BaLa4Ti4O15 (P-3c1): calculated and measured properties

Band gap
- calculated, r²SCAN: 3.12 eV
- calculated, HSE: 4.23 eV
- expt.: 3.85 eV (powder, diffuse reflectance onset)

Static dielectric constant
- calculated, r²SCAN: 84.7
- expt.: 44.4 (ceramic, at 6.96 GHz, 98.4% dense, Hakki-Coleman dielectric resonator)
- expt.: 46 (hexagonal perovskite, ceramic, at microwave frequency)